First-principles data

r2SCAN run on hexagonal lanthanum(III) chloride finished: bulk modulus B = 35 GPa [expt.: bulk modulus 30.1 GPa]
r2SCAN run on gadolinium hexaboride in Pm-3m finished: crystal density = 5.35 g/cm³, formation energy with respect to competing phases = -32 meV/atom, atomization energy per atom = 6.38 eV atom⁻¹, DOS at EF = 0.15 per eV per atom [expt.: density 5.309 g/cm³]
r2SCAN+rVV10 run on Cl6CsGe2Na in Fm-3m finished: atomic volume = 28.0 Å³ per atom
RPBE run on BiZnO2Cl in P4mm, compare: mixture finished: V_RPBE = 19.50 Å³ per atom, RPBE formation energy = -1.199 eV atom⁻¹
HSE06 run on dipotassium oxide in Fd-3m finished: atomic volume = 64.8 Å³ per atom [expt.: K2O (Fm-3m): volume 22.22 Å³/atom (diffraction)]
r2SCAN run on ClCr2CuSe2Te in P41 finished: magnetization M = 0.86 Bohr magnetons per atom
r2SCAN+rVV10 run on barium titanium borate in R-3c finished: ΔHf = -3.10 eV atom⁻¹
r2SCAN+rVV10 run on CsPb2ScO6 (cesium lead scandium oxide) in C2/m finished: ΔHf = -1.81 eV atom⁻¹
r2SCAN run on double perovskite lanthanum nickel manganite in P21/c finished: atomic volume = 11.6 Å³ per atom
r2SCAN+rVV10 fit to orders, mean field run on At3Cr in R-3 finished: TC^MFA (total-energy mapping) = 170 K
r2SCAN+U run on FePO4 in P-1 finished: atomic volume = 13.0 Å³ per atom [expt.: FePO4 (P3121): volume 13.62 Å³/atom (173 K, diffraction)]
r2SCAN+rVV10 run on Cd3GaSb3 in P21/c finished: ΔHf = -0.06 eV atom⁻¹
derived from r2SCAN and from AFQMC on cohesion (with the RPA's size correction) run on Be2N2OSi in I-4m2 finished: cohesive energy density (CED) by auxiliary-field QMC = 0.760 eV/Å³
r2SCAN run on FeOsO4 (iron osmium oxide) in Cmmm finished: calculated electronic band gap = 0.00 eV
r2SCAN+rVV10 run on palladium bromide in I41/a, spin polarization neglected finished: atomic volume = 25.5 Å³ per atom [expt.: PdBr2 (C2/c): volume 27.39 Å³/atom (diffraction)]
r2SCAN+rVV10 run on Na2V4O11 (sodium vanadium oxide) in C2/m finished: atomic volume = 11.8 Å³ per atom